Ba2Fe6O11 (Pnnm): calculated and measured properties

Volume: calculated: r2SCAN 13.89 Å³/atom; r²SCAN+U 14.08 Å³/atom | lab: 13.97 Å³/atom (diffraction)